Q: What does HSE12s give for Si₆SnC₂Ge₃ in Fmm2?
A: The calculated band gap is 0.6 eV.

Q: What does r²SCAN+D3(BJ) give for InSiS₃ in C2/m?
A: The calculated band gap is 1.5 eV.

Task: estimate the optB86b-vdW result for Al₂Mg₂CaSe₆ in P1.
Answer: calculated band gap 1.9 eV

Task: estimate the AM05 result for Cu₂Si in P-62m.
Answer: calculated band gap 0.0 eV

Q: What does CAM-B3LYP give for ZnHg₂MgS₄ in P3m1?
A: The calculated band gap is 4.0 eV.

Q: What does evGW0@r²SCAN give for ZnBaOTe in P6₃mc?
A: The calculated band gap is 3.5 eV.

Q: What does HSE06 give for Ga₅InNPAs₄ in Pmm2?
A: The calculated band gap is 0.6 eV.

In the lab, GeSe2 (amorphous) shows an optical gap of 2.2 eV (optical absorption).
Task: estimate the HSE06 result for GeSe₂ in I-42d.
Answer: calculated band gap 2.6 eV

In the lab, unstrained HfSiO4 (amorphous) shows a band gap of 6.0 eV.
Task: estimate the DSH result for HfSiO4 in I41/amd (+2% biaxial strain in the (001) plane).
Answer: calculated band gap 8.6 eV

Task: estimate the r2SCAN result for Rh₂InSi in P4/mmm.
Answer: calculated band gap 0.0 eV

Task: estimate the LDA result for ordered ScTe₀.₅S₀.₅ in R3m (+2% biaxial strain in the (11-20) plane).
Answer: calculated band gap 0.0 eV

Experimentally, unstrained VScO4 (I41/amd) has an optical gap of 3.49 eV (77 K, lowest band of the luminescence excitation spectrum).
Task: estimate the SG4 result for scheelite-type VScO₄ (-1.5% biaxial strain in the (001) plane).
Answer: calculated band gap 2.4 eV

Task: estimate the HSE06 result for ordered CdS₀.₂₅Se₀.₇₅ in Pmn2₁ (at 3 GPa).
Answer: calculated band gap 1.8 eV

Q: What does WC give for Al₂VTi₃C₂ in P3m1?
A: The calculated band gap is 0.0 eV.

Task: estimate the HSE06 result for Cu₇Rh in Fm-3m.
Answer: calculated band gap 0.0 eV

Task: estimate the PBEsol+SOC result for LaIrCuZn in R3m.
Answer: calculated band gap 0.0 eV

Q: What does HSE06 give for Sr2MgZn in P4/mmm (+2.25% shear strain between [100] and [001])?
A: The calculated band gap is 0.0 eV.

Q: What does HSE06 give for Sn₃TiO₈ in C222?
A: The calculated band gap is 4.5 eV.

Task: estimate the HSE06 result for marcasite FeS₂ (+1.5% biaxial strain in the (001) plane).
Answer: calculated band gap 2.2 eV

Q: What does r²SCAN0 give for In4As3Sb in P-4m2?
A: The calculated band gap is 1.1 eV.

Q: What does WC give for RbLiSO4 in F-43m (on the lattice of CsLiSO4)?
A: The calculated band gap is 5.1 eV.

As measured, CoTe2 (Pnnm) has a band gap of 0 eV (a metal, no gap).
Task: estimate the HSE12 result for CoTe2 in Pa-3.
Answer: calculated band gap 0.0 eV

Task: estimate the OFR2 result for BiSc₂O₂ in I4/mmm.
Answer: calculated band gap 0.0 eV

Task: estimate the AM05+SOC result for Cu2Pt in Fd-3m.
Answer: calculated band gap 0.0 eV

Task: estimate the HSE06 result for Cu₄Ag₂Ca in I4/mmm.
Answer: calculated band gap 0.0 eV

Task: estimate the HISS result for AlCuRuMo₅ in Pmm2.
Answer: calculated band gap 0.0 eV

Q: What does SCAN0 give for ordered Sn₀.₂₅Si₀.₇₅ in P-3m1 (remark: doubtful)?
A: The calculated band gap is 1.2 eV.

Q: What does HSE06 give for HgCd₃Sb₄As₂P₂ in Cm?
A: The calculated band gap is 0.0 eV.

When MoMgSr2O6 (P-1) is measured, the optical gap is 2.7 eV (at room temperature, from the onset of optical absorption).
Task: estimate the PBEsol result for MoMgSr₂O₆ in P-1.
Answer: calculated band gap 2.3 eV

Q: What does PBEsol+U give for IrLa in P6₃/mmc?
A: The calculated band gap is 0.0 eV.

Task: estimate the HISS result for InZnRh₂ in P4/mmm (+2% biaxial strain in the (110) plane, other dimensions held).
Answer: calculated band gap 0.0 eV

In the lab, SiSe2 (phase not stated) shows a band gap of 2.4 eV.
Task: estimate the HSE06 result for SiSe₂ in I-42d.
Answer: calculated band gap 3.5 eV